Simulation summary

r2SCAN+D3 run on antifluorite dipotassium selenide finished: mean atomic volume = 36.8 A^3/atom; vs expt.: volume = 37.69 Å³/atom (diffraction)